DFT results

Q: What does HSE06 give for a Be substitutional on Zn (site 1 of 2) in 4H-ZnS (P63mc) (substituted fraction x = 1/16)?
A: The lattice constant a is 3.810 Å, the lattice constant c is 12.46 Å, the mean distance from the doped site to its 4 nearest neighbours is 2.171 Å and the change in volume per atom is -1.947 %.

Q: What does PBEsol give for a CsAuH3(100) slab (I4/mmm) (d_slab = 9.3 Å)?
A: The surface energy is 0.16 J/m².

Task: estimate the WC result for tetragonal Ba2CaReO6.
Answer: density of states within about 0.4 eV of the Fermi level 0.437 states/eV per atom

Task: estimate the PBEsol result for a Sr6InAl(100) slab (I4/mmm) (d_slab = 14.3 Å) (remark: doubtful).
Answer: density of states within about 0.2 eV of the Fermi level 0.890 states/eV per atom

Q: What does HSEsol give for Ta4Mo2RuCo (R-3m)?
A: The density of states within about 0.4 eV of the Fermi level is 0.289 states/eV per atom, the spin polarisation near the Fermi level is 24.67 % and the largest spin moment on one atom is 1.822 μB.

Q: What does BLYP give for Hf3Ta2NbC6 (P3m1)?
A: The density of states within about 0.4 eV of the Fermi level is 0.259 states/eV per atom.

Task: estimate the r2SCAN result for a neutral missing Cu atom (site 1 of 2) in Y2Cu3Si (Fmmm) (calculated in a cell of 36 atoms).
Answer: mean outward shift of the defect site's first shell of neighbours 0.067 Å and largest shift of a host atom 0.069 Å

Task: estimate the PBEsol result for a (10-10)-oriented slab of Ti3In3Al2 (about 13 Å thick, orientation given in the ordered crystal's axes, with gallium in place of the outermost aluminum).
Answer: mean distance to the nearest neighbour 2.740 Å, height between the outermost atoms 11.04 Å and distance from a replaced site to the nearest atom of the rest of the film 2.599 Å

Task: estimate the r2SCAN+SOC result for the (11-20) surface of Sc2Pd3Sn2 (R3m) (4.5 Å film).
Answer: density of states within about 0.2 eV of the Fermi level 0.552 states/eV per atom

Q: What does PBEsol give for the (001) surface of HfZr2 (Cmcm) (12.7 Å film)?
A: The calculated band gap is 0.00 eV.
In the lab, bulk HfZr2 (phase not stated) shows a band gap of 0 eV (a metal, no gap).

Q: What does r2SCAN+SOC give for a HfTa6Mo2(100) slab (C2/m) (d_slab = 9.8 Å)?
A: The density of states within about 0.2 eV of the Fermi level is 1.030 states/eV per atom.

Task: estimate the r2SCAN result for a BaIn2Te4(100) slab (P4/nbm) (d_slab = 12.7 Å).
Answer: calculated smallest direct gap 1.591 eV

Task: estimate the AM05 result for Au3O2 (R-3m).
Answer: calculated band gap 0.00 eV

Task: estimate the r2SCAN+SOC result for Sb substituting for Sn in SnGe3Se3Te (R3m) (1 in 4) (remark: doubtful: it includes the strain energy of another functional's geometry).
Answer: substitution energy 1.23 eV

Task: estimate the HSE06 result for a Rh6NiAl5(010) slab (Cmmm) (d_slab = 6.3 Å).
Answer: calculated band gap 0.00 eV

Q: What does HSEsol give for a Re substitutional on Sn in Sr2SnO4 (P42/ncm) (substituted fraction x = 1/4) (remark: doubtful)?
A: The calculated widest gap near the Fermi level is 2.290 eV.
Measurements on undoped Sr2SnO4 (Cmce) find an optical gap of 4.6 eV (roughly, at an unstated temperature, by optical absorption).